First-principles data

Q: What does r2SCAN+rVV10 give for triclinic Cs2HgSnS4 [P-1]?
A: The theoretical density is 4.44 g/cm3, the energy relative to competing phases is 61 meV atom⁻¹ and the cohesive energy per atom is 3.13 eV/atom.

Q: What does HSE give for trigonal HfTi2O6 [P321]?
A: The computed energy band gap is 4.48 eV.

Q: What does r2SCAN+rVV10 give for rhombohedral La6PdI8 [R-3]?
A: The theoretical density is 5.68 g/cm3, the energy relative to competing phases is 46 meV atom⁻¹, the cohesive energy per atom is 4.17 eV/atom and the electronic density of states at the Fermi level N(EF) is 0.43 per eV per atom.

Task: estimate the GGA-PBEsol result for tetragonal MgPtZn2 [I4/mmm].
Answer: atomic volume 14.5 Å³/atom

Q: What does r²SCAN give for interstitial O in Sc3O [P-3m1]?
A: The O binding energy (one added atom) is 6.29 eV, the ΔV_rel(O_i) is -4.3 Å³ and the change in total magnetization of the cell upon insertion of one O atom is 0.00 μ_B.

Q: What does r²SCAN give for Sr3Al10Si2 [I4/mmm]?
A: The modulus of rigidity is 32 GPa and the elastic modulus is 82 GPa.

Task: estimate the r²SCAN result for hexagonal LaRh6As4 [P-6m2].
Answer: B0 187 GPa

Q: What does r2SCAN+U give for monoclinic wolframite-type copper(II) tungstate?
A: The computed energy band gap is 1.96 eV.
When CuWO4 (triclinic, wolframite-related, P-1) is measured, the band gap is 2.3 eV (300 K, optical absorption).

Q: What does r²SCAN give for CuTaS2 [P-3m1]?
A: The enthalpy of formation is -0.63 eV/atom.

Task: estimate the r²SCAN result for monoclinic Hf3Cu4Sn4 [Cm].
Answer: theoretical density 9.21 g/cm3, energy relative to competing phases 20 meV atom⁻¹, cohesive energy per atom 4.56 eV/atom and electronic density of states at the Fermi level N(EF) 0.12 per eV per atom

Task: estimate the r2SCAN+U+rVV10 result for the (20-1) surface plane of monoclinic VO2F (vanadium dioxyfluoride) [C2/c].
Answer: E_surf 0.39 J/m2

Q: What does band alignment in G0W0 (on r2SCAN's bands) give for the (001) surface plane of orthorhombic AlTi4Ge2AsO16 [Pmma] (against: water)?
A: The ionization energy (G0W0) is 8.88 eV, the electron affinity from one-shot GW is 5.71 eV, the G₀W₀ band-edge margin for HER at pH 7 is -1.68 eV, the depth of the G₀W₀ valence band maximum below the water oxidation level at pH 7 is 3.63 eV and the lesser of the hydrogen and oxygen evolution margins in neutral water from single-shot GW is -1.68 eV.

Q: What does r²SCAN give for CaMgGaTaO6 [Pc]?
A: The theoretical density is 6.30 g/cm3, the energy relative to competing phases is 81 meV atom⁻¹ and the cohesive energy per atom is 6.05 eV/atom.

Q: What does r2SCAN+U give for triclinic La16Ni7VO24F16 [P-1]?
A: The atomic volume is 13.5 Å³/atom.

Task: estimate the r2SCAN+rVV10 result for orthorhombic Cs5Ba4Ta4O16 [Cmmm].
Answer: enthalpy of formation -2.87 eV/atom

Task: estimate the r2SCAN+rVV10 result for the (100) surface plane of triclinic Na2Mo3Te4 [P-1] (remark: may be polar).
Answer: E_surf 0.52 J/m2